Simulation summary

r²SCAN predicts that rhombohedral IrRh in R-3m, no. 166 has an a of 2.705 Å, a lattice parameter c of 13.28 Å, a crystal density of 17.47 g/cm^3 and a ⟨d_NN⟩ of 2.705 Å.
r2SCAN+D4 gives BaCaCO3F2 in P63/mmc a volume per atom of 13.3 Å^3/atom.
PET-MAD-S 1.6+D3(BJ) (machine-learned potential) gives tetragonal SNF in P-421c, no. 114 (remark: without LO-TO splitting) a maximum zone-center phonon frequency (no LO-TO splitting) of 1146 cm-1.
HISS predicts that monoclinic Mg2AgZn2Hg in C2/m, no. 12 has a volume per atom of 18.5 Å^3/atom.
HSE06 predicts that rhombohedral TiSiC2 in R3m, no. 160 has a theoretical E_g^dir of 2.198 eV.
r²SCAN gives monoclinic Ca2Bi2AlBO8 in Cm, no. 8 (remark: doubtful) a hole eff. mass (directional harmonic avg.) of 2.950 m_e.
PET-OMat-S+D3(BJ) (machine-learned potential) gives trigonal Ba3SrNb2O9 in P-3m1, no. 164 ((0001) in-plane biaxial strain of +2.4%) a volume per atom of 16.2 Å^3/atom. Measurements on unstrained Ba3SrNb2O9 (P63/mmc) find a volume of 16.33 Å³/atom (diffraction).
vdW-DF3-opt2 gives Ca2MgS3 in P-3m1 a volume per atom of 20.9 Å^3/atom.
PET-MAD-S 1.6 (machine-learned potential) gives tetragonal Na2SrBiF in P4/mmm, no. 123 a frequency of the lowest Γ-point optical mode (negative values denote imaginary frequencies) of 67.75 cm-1.
PBEsol predicts that tetragonal Rh4NiAu in P4/mmm, no. 123 has an incompressibility of 252 GPa.
r²SCAN gives monoclinic Ag2Ga2S3Te in C2, no. 5 ((010) in-plane biaxial strain of -0.75%) a volume per atom of 23.4 Å^3/atom.
r²SCAN gives InGaAl2N4 in I-42m (-1.2% biaxial strain in the (001) plane) a volume per atom of 11.7 Å^3/atom.